{"formula": "CsPbHfF7", "sg": "C2/c", "xc": "GGA-PBE", "calculated energy gap [eV]": 5.36}
{"formula": "Ru2ZrSi", "sg": "Fm-3m", "xc": "r2SCAN+rVV10", "calculated energy gap [eV]": 0.42}
{"formula": "BaSrI3", "sg": "Cmc21", "xc": "HSE06 hybrid DFT", "calculated energy gap [eV]": 0.89}
{"formula": "Sr2LuSbO6", "sg": "I4/m", "xc": "r2SCAN meta-GGA", "calculated energy gap [eV]": 4.40}
{"formula": "TlTaOCl4", "sg": "C2", "xc": "HSE06 hybrid DFT", "calculated energy gap [eV]": 3.04}
{"formula": "PbZr2SnO6", "sg": "R3m", "xc": "r2SCANh", "calculated energy gap [eV]": 3.62}
{"formula": "Ba3SnS4", "sg": "R3m", "xc": "HSE06 hybrid DFT", "calculated energy gap [eV]": 2.05}
{"formula": "SrZn2P2", "sg": "P-3m1", "xc": "HSE06 hybrid DFT", "calculated energy gap [eV]": 1.46, "experimental value": "band gap 1.7 eV (powder, diffuse reflectance)"}
{"formula": "Rb2NiPtF6", "sg": "P4/mmm", "xc": "r2SCAN+U", "calculated energy gap [eV]": 1.13}
{"formula": "Sr2CmTaO6", "sg": "P1", "xc": "HSE06 hybrid DFT", "calculated energy gap [eV]": 4.74}
{"formula": "Tl3NbS4", "sg": "I-43m", "xc": "HSE06 hybrid DFT", "calculated energy gap [eV]": 3.18, "experimental value": "band gap 2.58 eV"}
{"formula": "AgInSiTe4", "sg": "I-4", "xc": "HSE06 hybrid DFT", "calculated energy gap [eV]": 2.07}
{"formula": "Sr(N3)2", "sg": "Fd-3m", "xc": "HSE06 hybrid DFT", "calculated energy gap [eV]": 5.59}
{"formula": "LiTlF4", "sg": "P3", "xc": "HSE06 hybrid DFT", "calculated energy gap [eV]": 4.24}
{"formula": "Na2(N3)F", "sg": "C2/m", "xc": "an optimally tuned hybrid", "calculated energy gap [eV]": 8.12}
{"formula": "MgMoO4", "sg": "Amm2", "xc": "HSE06 hybrid DFT", "calculated energy gap [eV]": 5.90, "experimental value": "MgMoO4 (C2/m): optical gap 4.97 eV (the energy at which the edge's Urbach tails converge, from 100 to 500 K, by optical absorption, on a single crystal)"}
{"formula": "PbPt2I6", "sg": "P-1", "xc": "HSE06 hybrid DFT", "calculated energy gap [eV]": 1.52}
{"formula": "Pb2GeSiO6", "sg": "Pmn21", "xc": "HSE06 hybrid DFT", "calculated energy gap [eV]": 4.36}
{"formula": "CaSiF6", "sg": "R-3", "xc": "an optimally tuned hybrid", "calculated energy gap [eV]": 13.81}
{"formula": "EuZnSn", "sg": "Pnma", "xc": "HSE06 hybrid DFT", "calculated energy gap [eV]": 0.00}
{"formula": "BiCu3Mn4O12", "sg": "Im-3", "xc": "r2SCAN meta-GGA", "calculated energy gap [eV]": 0.00}
{"formula": "Fe2Co3IrSi2", "sg": "P-4m2", "xc": "r2SCAN meta-GGA", "calculated energy gap [eV]": 0.00}
{"formula": "ThTe", "sg": "P-6m2", "xc": "r2SCAN meta-GGA", "calculated energy gap [eV]": 0.00}
{"formula": "Mn(SeO3)2", "sg": "P21/c", "xc": "HSE06 hybrid DFT", "calculated energy gap [eV]": 3.49}
{"formula": "ScCm3O6", "sg": "P21/c", "xc": "r2SCAN meta-GGA", "calculated energy gap [eV]": 3.04}
{"formula": "Rb4Ni3RhO8", "sg": "Amm2", "xc": "r2SCAN meta-GGA", "calculated energy gap [eV]": 0.11}
{"formula": "antiperovskite Ca3PbO", "sg": "Pm-3m", "xc": "HSE06 with spin-orbit coupling", "calculated energy gap [eV]": 0.00}
{"formula": "Mn2CoGa", "sg": "Imm2", "xc": "r2SCAN meta-GGA", "calculated energy gap [eV]": 0.00, "experimental value": "Mn2CoGa (F-43m): band gap 0 eV (metallic, no gap)"}
{"formula": "BiSbF6", "sg": "Cm", "xc": "PBE0", "calculated energy gap [eV]": 6.74}
{"formula": "RbAuF4", "sg": "I4/mcm", "xc": "PBE0", "calculated energy gap [eV]": 5.66}
{"formula": "Cs2FeCl6", "sg": "Fm-3m", "xc": "r2SCAN+U", "calculated energy gap [eV]": 0.00}
{"formula": "ScTi3O6", "sg": "R3", "xc": "r2SCAN meta-GGA", "calculated energy gap [eV]": 0.00}